HSE06 run on Sc5Au (C2/m) finished: density of states within about 0.2 eV of the Fermi energy = 0.979 states/eV per atom
PBEsol run on MoO2 (P4_2/mnm), in the unit cell of VO2 finished: calculated E_g = 0.00 eV
r²SCAN run on CdGa2SiN4 (I-42m), at 10 GPa finished: lowest optical phonon frequency at Γ (imaginary shown as negative) = 153.4 cm^-1
LDA run on MgZrIrIn (F-43m), +3% axial strain in the [110] direction finished: total energy per atom referenced to zero strain = 6.776 meV atom⁻¹, σ (uniaxial, tension positive) = 4.301 GPa
PBEsol run on MoRuHg (I4mm) finished: density of states within about 0.2 eV of the Fermi energy = 0.765 states/eV per atom, avg. Fermi velocity v_F = 4.135 10⁵ m/s, G_H = 79.49 GPa, Hill-averaged Young's modulus = 206.9 GPa, elastic constant C11 = 308.8 GPa, elastic constant C12 = 92.69 GPa
HSE06 run on CaFeOS (P2_1), ε_biax = -1.2% in the (100) plane finished: calculated E_g = 3.06 eV [experiment: unstrained CaFeOS (polar hexagonal layered, CaZnOS type, P63mc): band gap 1.43 eV (powder, diffuse reflectance UV-visible spectroscopy)]
r2SCAN+rVV10 run on BP (Fmm2) finished: calculated E_g = 0.28 eV [experiment: BP (F-43m): band gap 2.0 eV (300 K)]
HSE06 run on Mg3Ga (Pm-3m) finished: calculated E_g = 0.00 eV